Calculations on a sheet of Ta2NiSe5 with GGA-PBE yield a unit cell dimension a of 3.497 Å, a length of lattice vector b of 15.74 Å, a mean nearest-neighbour distance of 2.480 Å, a geometric thickness (center to center of the outermost atoms) of 4.409 Å, a d_min(Ta–first shell) of 2.572 Å and a longest Ta–X distance (X = first-shell neighbor) of 2.827 Å. With SevenNet-l3i5+D3(BJ) (machine-learned potential), we obtain for In₄Te₂SeS [P3m1] a V/N of 32 Å³ per atom. Calculations on a two-dimensional (2D) nanosheet of HfVSe₂Te₂ (uniaxial strain of -2% parallel to the shortest primitive vector) with PET-OMat-S (machine-learned potential) yield an E(ε) − E(0) of 2.242 meV atom⁻¹ and an in-plane uniaxial stress (+ tensile, − compressive) of -0.928 N/m. With GGA-PBE, we obtain for RuNiPt₂ [P4/mmm] a ρ of 15.96 g/cm³, a mean nearest-neighbour distance of 2.645 Å, a unit cell dimension a of 3.277 Å, a lattice parameter c of 5.328 Å and a ⟨dNN⟩ (Pt site, 14-fold coordination) of 2.844 Å. Calculations on Al₂PSb [R3m] (8 GPa) with GGA-PBEsol (remark: without LO-TO splitting) yield a top zone-centre optical mode of 463 cm⁻¹. Calculations on In₄BP₅ [Cm] (-1% biaxial strain parallel to (001)) with PBE+D3(BJ) yield a calculated band gap of 0.4 eV. With MACE-MPA-0 (machine-learned potential), we obtain for Ga6P5As [Pmm2] (+1.6% biaxial strain in the (100) plane) an E(ε) − E(0) of 5.296 meV atom⁻¹ and a direction-averaged in-plane stress σip (positive for tension) of 2.466 GPa. Calculations on TiTaO4 [I41md] with GGA-PBE yield an E_form of -2.9 eV atom⁻¹. With MACE-MPA-0 (machine-learned potential), we obtain for MgZn₄CdTe₆ [C2] (remark: without LO-TO splitting) a top zone-centre optical mode of 238 cm⁻¹. Calculations on SrCaHf₂O₆ [Cmmm] with GGA-PBE yield an aggregate shear-wave velocity VS of 3.722 km/s and a Debye characteristic temperature from elastic data of 515.0 K. Experimentally, In2Ge2O7 (C2/m) has a = 6.647, b = 8.773, c = 4.918 Å (300 K, X-ray diffraction, on the paper's own axes). Calculations on thortveitite-type indium germanate [C2/m] (15 GPa) with GGA-PBEsol yield a unit cell dimension a of 6.574 Å, a length of lattice vector b of 8.239 Å, a lattice parameter c of 4.829 Å, a ρ of 6.267 g/cm³, a mean nearest-neighbour distance of 1.790 Å and a d_min(Ge–first shell) of 1.719 Å. With GGA-PBEsol, we obtain for B2 rhodium aluminide [Pm3̄m] a V/N of 13 Å³ per atom.